Computed values

Q: What does MACE-MPA-0+D3(BJ) (machine-learned potential) give for InGaAl₂N₄ in P-42m (remark: without LO-TO splitting)?
A: The highest zone-center phonon frequency is 686 cm-1.

Q: What does PBEsol+D3(BJ) give for chalcopyrite copper gallium selenide?
A: The volume is 21.5 Å³/atom.
In the lab, CuGaSe2 (I-42d) shows a volume of 21.76 Å³/atom (293 K, diffraction).

Task: estimate the revPBE result for Hf3Si3N8 in C2.
Answer: mean electron effective mass 0.64 m_e

Q: What does PET-OMAD-S (machine-learned potential) give for TiZrC2 in P4/mmm?
A: The bulk modulus is 223 GPa.